Simulation summary

CaRhO6Br in P312, -1.2% biaxial strain in the (0001) plane
functional: BLYP
elastic strain energy: 3.163 meV/atom
mean in-plane normal stress in the tension-positive convention: -2.976 GPa

VNaCs₂ClF₅ in I4mm
functional: PET-OMat-S+D3(BJ) (machine-learned potential)
mean atomic volume: 19.4 Å³/atom

RaSb₂O₆ in P3̄1m, +1.5% biaxial strain in the (0001) plane
functional: r²SCAN
elastic strain energy: 5.614 meV/atom
mean in-plane normal stress in the tension-positive convention: 3.787 GPa

BeNaKGeCl₆ in R3
functional: HSE06
calculated minimum direct band gap: 5.394 eV

Pb2HgO2Cl2 in C2/m, +1.2% biaxial strain in the (010) plane
functional: rev-vdW-DF2
mean atomic volume: 22.2 Å³/atom

BaBi2 in Cmcm
functional: r²SCAN
crystal density: 8.125 g/cm3
mean nearest-neighbour (NN) spacing: 3.377 Å
lattice parameter a: 5.080 Å
b-axis lattice constant: 19.26 Å
c: 4.641 Å
minimum pair distance r_min around Bi sites: 3.091 Å

C₂₄H₂₀O₄ in P2₁/c, at 4 GPa
functional: r2SCAN+D3(BJ)
lattice parameter a: 11.19 Å
b-axis lattice constant: 4.546 Å
c: 17.36 Å
crystal density: 1.698 g/cm3
mean nearest-neighbour (NN) spacing: 1.155 Å
d_min(O–first shell): 1.234 Å
experiment: C24H20O4 (P21/c): a = 9.172, b = 6.048, c = 9.545 Å (290 K, synchrotron powder XRD, on the paper's own axes)

ordered Sn₀.₂₅Ge₀.₁₂₅Si₀.₆₂₅ in P1
functional: r²SCAN
formation energy from the elements: 0.13 eV atom⁻¹